Simulation summary

Calculations on rhombohedral CsGeCl3 (space group R3m, No. 160) with HSEsol yield a volume of 31 Å³ per atom.
Calculations on rock-salt TaC with r²SCAN0 yield a volume of 11 Å³ per atom. Measurements on TaC (Fm-3m) find a volume of 11.04 Å³/atom (diffraction).